DFT results

Task: estimate the r2SCAN result for the (11$\bar{2}$0) surface of Hf$_3$Fe$_8$Ga (R3m) (slab: large).
Answer: ΔE_F* (r2SCAN) -2.407 eV

Q: What does r²SCAN+rVV10 give for the (0001) surface of NdZnI (P$\bar{3}$m1)?
A: The surface energy per unit area is 0.12 J m-2.

Q: What does HSE06 give for FeOCl-type ZrNI?
A: The calculated band gap is 2.19 eV.

Task: estimate the HSE06 result for GaSiO$_3$ (I4$_1$/a).
Answer: calculated E$_g$ (direct) 4.39 eV

Q: What does r2SCAN give for Y2O2(CO3) (Cmcm)?
A: The volume is 12.1 A^3/atom.

Q: What does the study of adsorption in HSE06+D4 (starting from r²SCAN's structures) give for the (001) surface of Cu$_{23}$Ag$_{17}$ (P1) (remark: on one of two sides that nearly tie)?
A: The E$_{ads}$(H) from HSE06+D4 is -0.31 eV and the hydrogen adsorption energy minus sulfur adsorption energy using HSE06 with the D4 dispersion correction is 1.19 eV.

Q: What does r2SCAN give for the (01$\bar{1}$2) surface of Ba$_2$LuBiO$_6$ (R$\bar{3}$)?
A: The energy of adsorption E$_{ad}$ of H bound to an anion is -1.57 eV.

Q: What does r2SCAN give for maleevite (BaSi$_2$B$_2$O$_8$)?
A: The bulk elastic modulus is 76 GPa.

Task: estimate the BEEF-vdW, on RPBE's structures result for the (110) surface of W$_2$Si (I4/mcm) (slab: large).
Answer: energy of adsorption E$_{ad}$ of hydrogen at the BEEF-vdW level -0.58 eV

Q: What does r²SCAN+rVV10 give for the (101) surface of C5H7ON3S·3H2O (P-1)?
A: The surface energy per unit area is 0.20 J m-2.

Q: What does r2SCAN give for Sc$_6$IrAg$_5$ (Cmmm)?
A: The E$_{form}$ is -0.42 eV/atom.

Q: What does r2SCAN give for the (013) surface of NbRuP (Pnma)?
A: The WF is 4.15 eV.

Task: estimate the r2SCAN result for zincblende SnC.
Answer: E$_{form}$ 0.76 eV/atom

Task: estimate the r2SCAN result for the (103) surface of ZrTa2Al4 (I4/mmm).
Answer: WF 3.96 eV

Q: What does r2SCAN give for ordered V$_3$Ge$_{0.5}$Si$_{0.5}$ (Pm$\bar{3}$)?
A: The volume is 13.0 A^3/atom.

Q: What does r²SCAN+rVV10 give for Y3Sn6N11 (P4bm)?
A: The volume is 16.0 A^3/atom.

Q: What does r2SCAN give for Lu3Zr4N8 (C2/m)?
A: The density ρ is 8.41 g/cm3, the decomposition energy ΔE$_d$ (compound minus competing phases) is 87 meV atom⁻¹, the E$_{coh}$ per atom is 6.80 eV/atom and the N(E$_F$) is 0.11 per eV per atom.

Q: What does r2SCAN give for Sc$_5$Co$_2$ (C2/c)?
A: The density ρ is 4.14 g/cm3, the decomposition energy ΔE$_d$ (compound minus competing phases) is 38 meV atom⁻¹, the E$_{coh}$ per atom is 4.36 eV/atom and the N(E$_F$) is 1.12 per eV per atom.

Q: What does r2SCAN give for the (011) surface of orthorhombic Mo$_2$NiB$_2$ (spin-restricted)?
A: The surface energy per unit area is 3.46 J m-2.

Task: estimate the r²SCAN+rVV10 result for AgAlTeS (Cc).
Answer: density ρ 4.85 g/cm3, decomposition energy ΔE$_d$ (compound minus competing phases) 61 meV atom⁻¹ and E$_{coh}$ per atom 3.74 eV/atom

Task: estimate the r2SCAN result for Pt40Cu14Zn2Si8C (Cm) (no spin).
Answer: calculated band gap 0.00 eV

Q: What does r2SCAN give for CoBe3 (Fm-3m) (remark: the magnetic order is undecided)?
A: The max. atomic moment is 0.29 μ_B, the magnetic polarization J is 0.00 T, the magnitude of the spin polarisation P at the Fermi energy is 0.00 % and the magnetic energy difference ΔE = E$_{other}$ − E$_{FM}$ (lowest-energy other order) is -1 meV per magnetic atom.

Task: estimate the r²SCAN+U result for CuV(PO$_4$)$_2$ (P2$_1$/m).
Answer: calculated band gap 1.42 eV

Task: estimate the r²SCANh result for Sr$_{16}$Ni$_{15}$FeO$_{48}$ (Cm) (remark: the magnetic order is undecided).
Answer: magnetic moment 0.03 Bohr magnetons per atom

Task: estimate the r2SCAN result for LaAsSe (Pnma).
Answer: shear modulus 41 GPa and Young's modulus (Y) 103 GPa

In experiments on LiAuS (Fddd), the volume is 18.69 Å³/atom (153 K, diffraction).
Task: estimate the r²SCAN+rVV10 result for LiAuS (Fddd).
Answer: volume 18.6 A^3/atom

Task: estimate the r2SCAN result for Ti$_6$N (R$\bar{3}$).
Answer: shear modulus 55 GPa and Young's modulus (Y) 146 GPa

Task: estimate the r2SCAN result for La$_3$Au$_4$In$_7$ (C2/m).
Answer: magnetic moment 0.00 Bohr magnetons per atom

Task: estimate the band alignment in G0W0 (on r²SCAN's bands) result for the (100) surface of BaCaPb (Pnma) (remark: about 0.6 eV more on a face of like energy).
Answer: IP (G0W0) 2.57 eV and G0W0 electron affinity of the most stable surface 1.88 eV

Task: estimate the r2SCAN result for Cu$_2$GeSeS$_2$ (Imm2).
Answer: volume 19.4 A^3/atom

Q: What does r²SCAN+rVV10 give for As$_2$Te$_2$S (R$\bar{3}$m)?
A: The E$_{exf}$ is 20.4 meV/Å^2, the depth of the highest occupied state below the vacuum level in an isolated layer is 5.06 eV, the net sheet magnetisation of a free-standing layer is 0 μB per nm², the calculated offset of the lowest direct gap above the band gap E$_g$ in a free-standing single layer is 0.07 eV and the calculated bulk-to-monolayer band-gap widening is 0.35 eV.

Task: estimate the r²SCAN+rVV10 result for La$_3$TiBi$_5$ (P6$_3$/mcm).
Answer: E$_{form}$ -0.97 eV/atom